Computed values

| Crystal | Symmetry | System | Theory | V/N [Å³/atom] | experiment |
|---|---|---|---|---|---|
| B$_{2}$NSb | Amm2, No. 38 | - | PBE+D3(BJ) | 13.4 | - |
| tetrataenite (NiFe) | - | (001) biaxial strain, ε = +1% | DFT-PBE | 11.6 | unstrained NiFe (P4/mmm): volume 11.49 Å³/atom (diffraction) |
| tetragonal perovskite BaTiO$_{3}$ | - | - | SevenNet-l3i5 (machine-learned potential) | 13.5 | volume 12.85 Å³/atom (diffraction) |
| Al$_{2}$NP | P3m1, No. 156 | - | DFT-PBE | 15.4 | - |
| rutile SnO2 | P42/mnm | - | PBEsol+D3 | 12.4 | volume 11.91 Å³/atom (diffraction) |
| Pt2Se3Te | P-3m1 | +1% biaxial strain in the (0001) plane | r²SCAN+D3(BJ) | 21.6 | - |
| KMoSO | R3m, No. 160 | - | DFT-PBEsol | 15.3 | - |
| ZnHfH$_{6}$ (zinc hafnium hydride) | R$\bar{3}$m, No. 166 | under 20 GPa pressure | DFT-PBEsol | 5.7 | - |
| In$_{5}$NAs$_{4}$ | Cm, No. 8 | - | GFN1-xTB (tight binding) | 24.9 | - |
| Ti$_{2}$VTa$_{2}$C$_{5}$ (titanium vanadium tantalum carbide) | R$\bar{3}$m, No. 166 | (0001) biaxial strain, ε = -0.75% | PET-MAD-S 1.6 (machine-learned potential) | 10.2 | - |
| Pb$_{2}$HfSnO$_{6}$ (lead hafnium tin oxide) | I4/m, No. 87 | - | DFT-PBE | 14.2 | - |
| GeSiC$_{2}$ | P3m1, No. 156 | - | SevenNet-l3i5 (machine-learned potential) | 11.3 | - |
| Li$_{4}$Cl$_{3}$Br | Cmmm, No. 65 | [100] axis strained uniaxially by -1% | DFT-PBE | 17.9 | - |
| LiVF$_{4}$ (lithium vanadium fluoride) | I4$_{1}$md, No. 109 | - | SevenNet-l3i5 (machine-learned potential) | 11.5 | - |
| ScInGa$_{2}$Al$_{2}$N$_{6}$ | Cm, No. 8 | - | MACE-MPA-0 (machine-learned potential) | 12.5 | - |
| Na$_{5}$AuO$_{2}$S | P4/mmm, No. 123 | (001) biaxial strain, ε = -2.4% | PET-OMAD-S (machine-learned potential) | 18.7 | - |